How well do first-principles methods describe C7H6ClNO2 (P-1)?

Volume
- calculated, HSE06+D3: 10.61 Å³/atom
- calculated, CHGNet 0.3.0+D3(BJ) (machine-learned potential): 10.23 Å³/atom
- calculated, r2SCAN+D3(BJ): 10.2 Å³/atom
- calculated, r2SCAN+rVV10: 10.04 Å³/atom
- calculated, rVV10: 10.19 Å³/atom
- expt.: 10.99 Å³/atom (293 K, diffraction)